DFT results

Formula	Symmetry	Case	Functional	Remark	Result	experiment
PbTiO2S	P4/mmm, tetragonal	-	DFT (PBE)	-	lattice constant a 3.968 Å; lattice constant c 4.993 Å; density 6.742 g/cm³; mean distance to the nearest neighbour 2.251 Å	-
Au3Pd3Sn2	Pm, monoclinic	-	PET-OMat-S (machine-learned potential)	-	volume 18 Å³ per atom	-
1T-SnSe2	P-3m1, trigonal	(0001)-plane biaxial strain: +2.4%	r2SCAN+rVV10	-	energy relative to the unstrained cell 11.22 meV/atom; mean in-plane stress, positive in tension 2.763 GPa	-
HfSiC2	P6_3mc, hexagonal	-	DFT (PBEsol)	-	volume 13 Å³ per atom	-
BaPbTi2O6	Amm2, orthorhombic	ε = +1.6% along [001], all other strain components zero	MACE-MPA-0 (machine-learned potential)	-	energy relative to the unstrained cell 1.405 meV/atom; uniaxial stress, positive in tension 2.036 GPa	-
CuTaO3	R-3c, rhombohedral	-	DFT (PBEsol)	-	formation energy -2.1 eV per atom	-
B2 NiAl	Pm-3m, cubic	ε = -2.4% along [001], all other strain components zero	EAM (force field)	without LO-TO splitting	highest zone-center phonon 338 cm⁻¹	-
NbN	P6_3mc, hexagonal	-	TPSS	doubtful: it includes the strain energy of another functional's geometry	energy relative to the rocksalt structure 317.1 meV/atom	-
Zr2SSe3	-	two-dimensional crystal	DFT (PBE)	doubtful	electron effective mass 0.41 electron masses	-
orthorhombic MgSiN2	-	-	DFT (PBEsol)	-	theoretical band gap 4.0 eV	band gap 5.6 eV (X-ray emission and absorption)
LiMnO2	P-1, triclinic	-	DFT (PBEsol)	-	formation energy -1.9 eV per atom	LiMnO2 (Pmmn): formation enthalpy -839.4 kJ/mol (powder, 300 K)
A15 Nb3Ir	-	-	optB88-vdW	-	density of states within about 0.2 eV of the Fermi level 0.712 states/eV per atom	-
MgZnO2	P3m1	at 10 GPa	DFT (PBE)	-	static dielectric constant 7	-
Na3PaF8	I4/mmm, tetragonal	uniaxially strained by +2.4% along [001]	r2SCAN+rVV10	doubtful	hole mass (harmonic mean over directions) 2.833 m_e	-
MoCo2	Fd-3m, cubic	(001)-plane biaxial strain: +2.4%	DFT (PBEsol)	-	density of states within about 0.2 eV of the Fermi level 1.616 states/eV per atom; spin polarisation near the Fermi level -29.13 %; largest spin moment on one atom 0.751 μB; mean in-plane stress, positive in tension 9.839 GPa	-
InP	R-3m, rhombohedral	-	GFN1-xTB (tight binding)	-	elastic constant C44 18.24 GPa	-
GeSb2S4	-	two-dimensional crystal, with the lattice vectors of GeSb2Se4	rev-vdW-DF2	doubtful	density of states within about 0.2 eV of the Fermi level 0.145 states/eV per atom	-
SrPb3	Pm-3m	-2% biaxial strain in the (001) plane	DFT (PBEsol)	-	volume 30 Å³ per atom	unstrained SrPb3 (P4/mmm): volume 30.84 Å³/atom (diffraction)
MoCrC2	P-3m1	-	SevenNet-0 (machine-learned potential)	-	volume 10 Å³ per atom	-
BiSbS3	-	two-dimensional crystal	PBE+D3(BJ)	-	electron effective mass 0.18 electron masses	-
WZrSeTe3	P3m1, trigonal	-	r2SCAN+rVV10	-	theoretical band gap 0.0 eV	-
Na2MgZnAs2	P-4m2	-1% biaxial strain in the (001) plane	HSE06@PBE	-	theoretical smallest direct gap 1.336 eV	-
AgTiAl2	P-6m2	-	DFT-LDA	-	formation energy -0.3 eV per atom	-
Ti2SeS	Pmm2	+3.6% biaxial strain in the (010) plane	DFT (PBEsol)	doubtful	density of states within about 0.2 eV of the Fermi level 0.178 states/eV per atom	-